Crystal  Space group  System  measured  Theory  Remark  Result
Ba2BiNbO6  C2/m, #12  -  -  DFT-PBEsol  -  compression modulus 133 GPa
Br6CaInNaSr  R3, #146  -  -  DFT-HSE06  -  calculated direct gap E_g,dir 4.304 eV
H6NaOsSc  F-43m, #216  under an applied pressure of 8 GPa  -  DFT-r2SCAN  without LO-TO splitting  maximum zone-center phonon frequency (no LO-TO splitting) 2096 cm⁻¹
Cu2ZnSnS4  I-4  -  -  HISS  -  calculated direct gap E_g,dir 2.099 eV
Mg2V2O7  P-1  -  volume = 12.13 Å³/atom (diffraction)  MACE-MPA-0 (machine-learned potential)  -  atomic volume 12.8 A^3/atom
SrCaS2  R-3m  -  -  PBEsol+D3(BJ)  -  atomic volume 23.6 A^3/atom
C4SiTiW2  P3m1, #156  biaxial ε_∥ = +2%, (0001) plane  -  DFT-PBEsol  -  atomic volume 12.3 A^3/atom
AlGaLi2S2Se2  C2, #5  lattice parameters set to Li2InAlSe2S2 values  -  DFT-r2SCAN  -  frequency of the lowest Γ-point optical mode (negative values denote imaginary frequencies) 102.0 cm⁻¹